Calculated properties

Al2 La1 Si2 (P3̄m1) by BEEF-vdW -> volume per atom 21.8 Å³/atom
Al3 As3 B1 Sb1 (P3m1) by PET-OMat-S (machine-learned potential) -> second-order elastic constant C44 31.32 GPa, Poisson's ratio from the Hill-averaged bulk and shear moduli 0.288, calculated Vickers hardness (empirical relation) 4.969 GPa, aggregate compressional wave velocity VP 5.253 km s⁻¹, aggregate shear-wave velocity VS 2.864 km s⁻¹, Debye characteristic temperature from elastic data 336.0 K
Mn1 Pd9 W2 (P4/mmm) by HSE06 -> E_form -0.19 eV/atom
As1 Bi2 Zr3 (Cmcm), using the Zr₃Bi₂Sb cell parameters by PBEsol -> Debye characteristic temperature from elastic data 284.5 K
Au1 Br6 Cs2 H1 (I4/mmm) by HSE12 -> calculated electronic band gap 2.61 eV
Ca (I4/mmm) by r2SCAN+rVV10 -> volume per atom 43.0 Å³/atom [observed: Ca (Fm-3m): volume = 43.93 Å³/atom (298 K, diffraction)]
Au4 Cd1 Hf1 (C2/m) by PBEsol -> E_form -0.40 eV/atom
palladium (Pd) (Im3̄m) by r²SCAN -> volume per atom 15.1 Å³/atom [observed: Pd (Fm-3m): volume = 14.75 Å³/atom (diffraction)]